DFT results

HSE06 predicts that C6H4N2S4 (space group P2_1/c) has a calculated least direct gap of 2.87 eV.
r2SCANh gives bismuth oxytelluride (Bi2O2Te) (space group I4/mmm) a calculated least direct gap of 1.87 eV, a density of 9.52 g/cm³ and an energy above competing phases of 1 meV/atom.
HSE06 gives Pb4Bi2Se7 (space group C2/m) a calculated least direct gap of 0.56 eV.
HSE06 gives Ca4Bi2O9 (space group P-3c1) a calculated least direct gap of 3.21 eV and a calculated band gap with spin-orbit coupling of 3.18 eV.
HSE06 gives BiCu3Te3 (space group R-3) a calculated least direct gap of 1.26 eV.
r2SCAN gives Cu6Zn3Sn3Se4S8 (space group Cm) a calculated least direct gap of 0.18 eV.
HSE06 predicts that lithium zinc orthogermanate (Li2ZnGeO4) (space group Pc) has a calculated least direct gap of 5.09 eV and a calculated band gap with spin-orbit coupling of 5.09 eV.
HSE06+D3 predicts that GST-124 (GeSb2Te4) (space group R3m) has a calculated least direct gap of 0.22 eV, a calculated band gap with spin-orbit coupling of 0.00 eV, a density of 6.62 g/cm³ and an energy above competing phases of 9 meV/atom. When GeSb2Te4 (stable, layered, R-3m) is measured, the density is 6.467 g/cm³ (calculated from lattice parameters).
HSE06 predicts that Tl2CdGeTe4 (space group I-42m) has a calculated least direct gap of 0.97 eV and a calculated band gap with spin-orbit coupling of 0.79 eV.
HSE06 gives Ag4SnSe5 (space group P1) a calculated least direct gap of 1.52 eV and a calculated band gap with spin-orbit coupling of 1.29 eV.
HSE06 predicts that HgGaSbTe (space group R3m) has a calculated least direct gap of 0.23 eV and a calculated band gap with spin-orbit coupling of 0.00 eV.
HSE06 gives orthorhombic lutetium tungstate a calculated least direct gap of 6.29 eV.
HSE06 predicts that ordered GeTe0.8Se0.2 (space group I4/mmm) has a calculated least direct gap of 0.37 eV and a calculated band gap with spin-orbit coupling of 0.24 eV.
HSE06 gives calcium-ferrite-type CaGa2O4 (space group Pnma) a calculated least direct gap of 5.13 eV and a calculated band gap with spin-orbit coupling of 5.04 eV.
r2SCAN predicts that Ba2BiTaO6 (space group C2/m) has a calculated least direct gap of 2.89 eV. Experiment gives Ba2BiTaO6 (R-3) a band gap of 3.2 eV (film, 40 nm, optical absorption).
HSE06 predicts that BiRu2O6 (space group P-31m) has a calculated least direct gap of 0.68 eV.
HSE06 gives lutetium trichloride (LuCl3) (space group P6_3/mmc) a calculated least direct gap of 4.77 eV and a calculated band gap with spin-orbit coupling of 4.77 eV.
HSE06 predicts that AgCuAl2Te4 (space group I-4) has a calculated least direct gap of 2.13 eV and a calculated band gap with spin-orbit coupling of 1.91 eV.
HSE06 predicts that lanthanum dimolybdate (La2Mo2O9) (space group P1) has a calculated least direct gap of 4.16 eV.
HSE06 predicts that hexagonal perovskite Ba5Nb4O15 has a calculated least direct gap of 4.15 eV and a calculated band gap with spin-orbit coupling of 4.11 eV. Experiment gives Ba5Nb4O15 (P-3m1) a smallest direct gap of 3.9 eV (powder, diffuse reflectance) and a band gap of 3.59 eV (powder, UV-vis diffuse reflectance).
HSE06 predicts that gadolinium titanate pyrochlore has a calculated least direct gap of 4.54 eV, a density of 6.62 g/cm³ and an energy above competing phases of 2 meV/atom. Measurements on it find a band gap of 3.5 eV (cubic pyrochlore) and a density of 6660 kg/m³.
HSE06 gives La6WO12 (space group R-3) a calculated least direct gap of 4.60 eV.
HSE06 gives wolframite-type ScTaO4 (space group P2/c) a calculated least direct gap of 5.81 eV and a calculated band gap with spin-orbit coupling of 5.80 eV.
HSE06 gives Ca2SnO4 (space group Pbam) a calculated least direct gap of 4.61 eV, a calculated band gap with spin-orbit coupling of 4.55 eV, a density of 4.79 g/cm³ and an energy above competing phases of -24 meV/atom. Experimentally, Ca2SnO4 (Pbam) has a band gap of 5.05 eV.